1. orthorhombic MgAu2P (Pnma), with the lattice vectors of MgNi2P: revPBE electronic density of states near the Fermi level (within about 0.4 eV) 0.278 states/eV per atom
2. L12 AuPd3: r2SCAN volume per atom 15.6 Å^3/atom
3. orthorhombic titanium orthosilicate (Cmmm), -0.75% axial strain in the [100] direction: RPBE volume per atom 9.6 Å^3/atom
4. Li3Co2NiO6 (C2/m): LDA magnetic moment 0.08 μB per atom
5. tetragonal Fe2PtCo (I4/mmm), with the lattice vectors of Fe2PtPd: PBE computed energy gap 0.00 eV
6. stumpflite (PtSb), +2% biaxial (11-20) strain at constant perpendicular cell length: PBE minimum optical phonon frequency ω_min at the Γ point (imaginary modes negative) 41.26 cm⁻¹
7. cubic potassium niobate: LDA volume per atom 12.4 Å^3/atom; vs measured: KNbO3 (P4mm): volume = 12.98 Å³/atom (diffraction)
8. orthorhombic ZrPtGe2 (Pmn21), +3.6% biaxial (010) strain at constant perpendicular cell length: PBEsol (remark: doubtful) longest Zr bond length in the first coordination shell 3.202 angstrom
9. tetragonal GaAl2SbAs2 (I-4m2), 4 GPa: PBE minimum optical phonon frequency ω_min at the Γ point (imaginary modes negative) 60.90 cm⁻¹
10. tetragonal ordered TiPtSi0.5Ge0.5 (P-4m2): GW (G₀W₀@PBEsol) computed energy gap 1.26 eV
11. tetragonal indium bismuthide (P4/mmm): PBEsol electronic density of states near the Fermi level (within about 0.2 eV) 0.530 states/eV per atom, mean magnitude of the group velocity on the Fermi surface 9.794 10⁵ m/s
12. trigonal In2AlP3 (P3m1): GFN1-xTB (tight binding) K_0 68 GPa
13. SrAgAs (P63/mmc), -1.2% uniaxial strain along [1-100]: LDA (remark: without LO-TO splitting) highest-frequency Γ mode without LO–TO splitting 197 cm⁻¹
14. HfZr3S8 (Amm2): PBE (remark: doubtful: it includes the strain energy of another functional's geometry) E_f -1.40 eV per atom
15. trigonal PtCu (P3m1): LDA volume per atom 13.0 Å^3/atom
16. tetragonal CuGeO2 (P4/nmm), with the lattice vectors of SnGeO2: rVV10 electronic density of states near the Fermi level (within about 0.2 eV) 0.251 states/eV per atom, second-order elastic constant C11 135.1 GPa, second-order elastic constant C12 82.17 GPa, second-order elastic constant C13 1.34 GPa, second-order elastic constant C33 3.61 GPa, second-order elastic constant C44 -1.93 GPa